With Stillinger-Weber (force field), we obtain for ZnTe (space group F-43m) a V/N of 28.4 A^3/atom. When ZnTe (F-43m) is measured, the volume is 28.08 Å³/atom (diffraction).
With PBEsol, we obtain for Bi3ScO6 (space group P3m1) a calculated density of 9.018 g cm⁻³, an average nearest-neighbour interatomic distance of 2.283 Å, an a of 3.718 Å, a length of lattice vector c of 11.81 Å and a mean distance between the Bi site and its first-shell neighbors of 2.409 Å.
Calculations on Ir2Co3Cr3 (space group P-6m2) with SevenNet-l3i5 (machine-learned potential) yield a minimum optical phonon frequency ω_min at the Γ point (imaginary modes negative) of 57.41 cm-1.
Calculations on Bi2Pt8Te (space group P4/mmm) with SevenNet-0 (machine-learned potential) yield a V/N of 18.8 A^3/atom.
With MS2, we obtain for ScAuH4 (space group Cmmm) (constrained to the AuGaH4 lattice) an average DOS within approximately ±0.2 eV of the Fermi level of 0.137 states/eV per atom.
With TPSS, we obtain for WSnS2Se2 (space group P3m1) a computed band-gap energy of 0.00 eV.
Calculations on SrTe2 (space group I4/mcm) with HSE06@PBE yield a computed minimum vertical band gap of 1.982 eV.
With SevenNet-l3i5 (machine-learned potential), we obtain for AlInSc2N4 (space group P2/m) a Voigt–Reuss–Hill shear modulus of 83.06 GPa, a Young's modulus (Voigt–Reuss–Hill average) of 216.7 GPa, a VRH Poisson's ratio of 0.305, a longitudinal acoustic velocity (polycrystalline average) of 7.467 km s⁻¹, a polycrystalline transverse sound velocity of 3.957 km s⁻¹ and an elastic Debye temperature θD of 587.5 K.